formula, symmetry, case, experiment, method, remark, result
Ba₃Cr₂WO₉, R3̄m, -, -, r²SCAN+U+rVV10, -, volume 13.7 Å³/atom
Li₃Mn₂Fe₃O₈, P1, -, -, r²SCAN, -, "gain of a non-collinear order over the lowest collinear one 5.7 meV per magnetic atom; gain of a non-collinear order with the crystal held 3.9 meV per magnetic atom; gain of a non-coplanar order over the lowest flat or collinear one 0.0 meV per magnetic atom; gain of the lowest order found, collinear or not, over the try's own 5.7 meV per magnetic atom; angle between the nearest spins that lie on no one line 171 °; net moment per magnetic atom with spins free to turn 0.29 μB"
O2-type LiCoO₂, -, -, "LiCoO2 (R-3m): bulk modulus 149 GPa (powder, high-pressure X-ray diffraction)", r²SCAN+rVV10, -, bulk modulus 165 GPa
KCu₂VS₄, P4̄2m, -, -, GGA-PBE, -, formation energy -0.81 eV/atom
Tl₂AgCuTe₄, I4̄, -, -, r²SCAN, -, volume 33.4 Å³/atom
Ag₂BCl₅, P1̄, -, -, r²SCAN, -, density 3.30 g/cm³; energy above competing phases 42 meV/atom; cohesive energy 3.12 eV/atom
Cs₃HgBr₅, I4/mcm, -, -, r²SCAN+rVV10, -, density 4.72 g/cm³; energy above competing phases -2 meV/atom; cohesive energy 2.74 eV/atom
spinel CaFe₂O₄, -, compare: mixture, -, PBE against the same mixture, -, energy in PBE above the mixture of its competing phases 126 meV per atom
Li₂GeO₃, Cmc2₁, -, -, GGA-PBE, -, magnetic moment 0.00 μB/atom
LiCoV₂O₇, C2, -, -, r²SCAN+U, -, volume 11.0 Å³/atom
LiYbAs, P63/mmc, -, -, GGA-PBE, -, volume 20.0 Å³/atom
KBe₂F₅, P3̄, -, -, r²SCAN, -, density 2.50 g/cm³; energy above competing phases 48 meV/atom; cohesive energy 4.99 eV/atom
K₃NaFeCl₆, C2/m, -, "K3NaFeCl6 (rinneite, R-3c): density 2.347 g/cm³", r²SCAN+U+rVV10, -, density 2.20 g/cm³; energy above competing phases 62 meV/atom
BaRu₂Sb₂, I4/mmm, -, -, r²SCAN, -, density 7.86 g/cm³; cohesive energy 4.47 eV/atom; states at Fermi level 0.32 per eV per atom
USbS, I4/mmm, -, -, GGA-PBE, -, volume 23.4 Å³/atom
LiOH·H₂O, Cm, -, -, HSE06, -, calculated band gap 6.55 eV
Ca₂TaVO₆, P2₁/m, -, -, r²SCAN+U, -, largest atomic moment 1.52 μB; magnetisation 0.00 T; lead of parallel spins over the best other order -5 meV per magnetic atom
Ba₄FeO₅, Pmmm, -, -, r²SCAN+U+rVV10, -, largest atomic moment 3.38 μB; magnetisation 0.00 T; lead of parallel spins over the best other order -89 meV per magnetic atom
PmMg9Cd6Bi11, Pm, -, -, r²SCAN, 4f moments left out, magnetic moment 0.00 μB/atom
KCuTe, Cmcm, -, KCuTe (P63/mmc): volume 28.57 Å³/atom (diffraction), GGA-PBE, -, volume 34.8 Å³/atom
LiScGe₂O₆, R3, -, -, r²SCAN, -, density 4.87 g/cm³; energy above competing phases 17 meV/atom; cohesive energy 5.46 eV/atom
Cs₂TlBiBr₆, R3̄, -, -, r²SCAN+rVV10, -, calculated least direct gap 2.27 eV
TaTc₄P₂, P4₂/mnm, -, -, r²SCAN, -, magnetic moment 0.00 μB/atom
Cs2AgTeBr6, I4/mmm, -, -, r²SCAN+rVV10, -, largest atomic moment 0.26 μB; magnetisation 0.00 T; size of the spin polarisation at Fermi level 0.0 %; lead of parallel spins over the best other order -40 meV per magnetic atom